First-principles data

formula & symmetry & method & atomic volume [A^3/atom] & experiment \\
\hline
Sb3As5Te6 & Pm & MACE-MPA-0 (machine-learned potential) & 29 & - \\
Mg3CdB8 & P6/mmm & r²SCAN & 10 & - \\
Cd2ZnSSe2 & Cmc21 & Stillinger-Weber (force field) & 25 & - \\
Sr$_2$Sn$_2$Se$_3$S & Cm, No. 8 & PBEsol & 28 & - \\
CsRbH$_2$BrCl$_3$ & C2, No. 5 & HSE06 & 31 & - \\
InAl$_3$Ga$_2$Te$_3$Se$_3$ & Cm, No. 8 & rev-vdW-DF2 & 29 & - \\
Li3Ca3Zn5Sn & Imm2 & PET-MAD-S 1.6 (machine-learned potential) & 21 & - \\
Cd$_3$S$_2$Se & P6$_3$mc, No. 186 & Stillinger-Weber (force field) & 26 & - \\
calcite-type ScBO3 & R-3c & PBEsol & 10 & volume = 9.93 Å³/atom (diffraction) \\
K$_2$Li$_2$PbO$_4$ & C2/m, No. 12 & SevenNet-l3i5 (machine-learned potential) & 14 & - \\
SrCuBiSe3 & P21/m & PBEsol & 26 & - \\
ScAgSe$_2$ & P2$_1$2$_1$2$_1$, No. 19 & CHGNet 0.3.0 (machine-learned potential) & 23 & - \\
Mg$_6$Y$_6$PdPtAg$_2$Al$_2$ & P$\bar{6}$, No. 174 & SevenNet-0 (machine-learned potential) & 23 & - \\
WCo$_4$Rh$_4$ & Cm, No. 8 & MACE-MPA-0 (machine-learned potential) & 13 & - \\
InAlSbAs & P3m1 & HSE06 & 29 & - \\
CoNi & R$\bar{3}$m, No. 166 & PBEsol & 10 & - \\
Cu3Au-type Ni$_3$Sn & - & CHGNet 0.3.0 (machine-learned potential) & 13 & volume = 13.03 Å³/atom (diffraction) \\
Ta$_3$Mo & P2$_1$/m, No. 11 & r²SCAN & 17 & - \\
PtNi$_3$Al$_6$ & P3m1, No. 156 & MACE-MPA-0 (machine-learned potential) & 14 & - \\
SrCaI$_4$ & P2/m, No. 10 & r²SCAN+D3(BJ) & 43 & - \\
MoSSe & Pnnm, No. 58 & rVV10 & 20 & - \\
ScGaAlP3 & C222 & PBEsol & 22 & - \\
Ti$_3$Fe$_2$Ru$_4$Si$_3$ & Imm2, No. 44 & rev-vdW-DF2 & 13 & - \\
Sc$_6$SnPbS & P3m1, No. 156 & MACE-MPA-0 (machine-learned potential) & 23 & - \\